{"formula": "ordered ScSi0.25Ge0.75", "sg": "No. 2", "case": "ordered, space group P-1, 25% unlike pairs", "xc": "DFT (r2SCAN)", "E_f [eV atom⁻¹]": -0.90}
{"formula": "In3CuAg12", "sg": "No. 123", "xc": "SOGGA", "E_f [eV atom⁻¹]": -0.04}
{"formula": "SnS2", "sg": "No. 227", "case": "P = 1 GPa", "xc": "DFT (PBEsol)", "theoretical lowest direct band-gap energy E_dir [eV]": 1.133, "experiment": "SnS2 (P-3m1) at ambient pressure: smallest direct gap = 2.88 eV (optical measurement)"}
{"formula": "rock salt TaC", "sg": "No. 225", "case": "(111) biaxial strain, ε = -1.2%", "xc": "DFT (r2SCAN)", "mean atomic volume [Å^3/atom]": 10.9, "experiment": "unstrained TaC (Fm-3m): volume = 11.04 Å³/atom (diffraction)"}
{"formula": "La3O", "sg": "P6322", "xc": "optPBE-vdW", "mean atomic volume [Å^3/atom]": 28.0}
{"formula": "Sc2RhCu", "sg": "Fm-3m", "xc": "HISS", "density of electronic states g(E) within roughly 0.2 eV on either side of the Fermi level [states/eV per atom]": 0.489, "average band velocity magnitude at E_F [10⁵ m/s]": 6.752, "Voigt–Reuss–Hill shear modulus [GPa]": 41.94, "aggregate Young's modulus Y (VRH) [GPa]": 112.8, "C11 [GPa]": 173.2, "C12 [GPa]": 94.49}
{"formula": "Al4Ag3La2Ge", "sg": "No. 115", "xc": "DFT (PBEsol)", "density of electronic states g(E) within roughly 0.2 eV on either side of the Fermi level [states/eV per atom]": 0.411}
{"formula": "Zn4Ag5Nb", "sg": "No. 123", "xc": "r2SCAN+rVV10", "density of electronic states g(E) within roughly 0.2 eV on either side of the Fermi level [states/eV per atom]": 0.391}
{"formula": "SnTiHfS6", "sg": "No. 156", "xc": "DFT (LDA)", "CBM effective mass [m_0]": 0.78}
{"formula": "RuSi2", "sg": "No. 123", "xc": "DFT (PBEsol)", "E_f [eV atom⁻¹]": -0.49, "experiment": "RuSi2 (phase not stated): formation enthalpy = -16 kcal/mol (298 K)"}
{"formula": "CdBaO2", "sg": "No. 129", "case": "in the BaZnO2 lattice", "xc": "HSE06+BSE", "median energy of optical transitions [eV]": 7.778}
{"formula": "Mn2CoMgB", "sg": "No. 123", "xc": "DFT (PBEsol)", "density of electronic states g(E) within roughly 0.2 eV on either side of the Fermi level [states/eV per atom]": 0.505, "degree of spin polarisation around E_F [%]": -75.85, "max. atomic spin moment m_s [μB]": 2.446}
{"formula": "AlBN2", "sg": "No. 156", "case": "(0001)-plane biaxial strain: +1.5%, cell clamped out of plane", "xc": "DFT (PBEsol)", "average distance from each atom to its closest neighbor [Å]": 1.653, "smallest first-neighbour distance of boron [Å]": 1.521, "d_max from B to its first coordination shell [Å]": 1.521}
{"formula": "Cu2CeLa3O8", "sg": "No. 38", "case": "P = 6 GPa", "xc": "BEEF-vdW", "mean atomic volume [Å^3/atom]": 13.8}
{"formula": "NpI3", "sg": "P63/m", "xc": "HSE06+SOC", "remark": "not the ground state", "max. atomic spin moment m_s [μB]": 3.645, "magnitude of the largest atomic orbital magnetic moment [μB]": 5.530}
{"formula": "C46H54Si2", "sg": "No. 2", "xc": "vdW-DF-cx", "remark": "doubtful", "hole eff. mass (directional harmonic avg.) [m_0]": 2.421}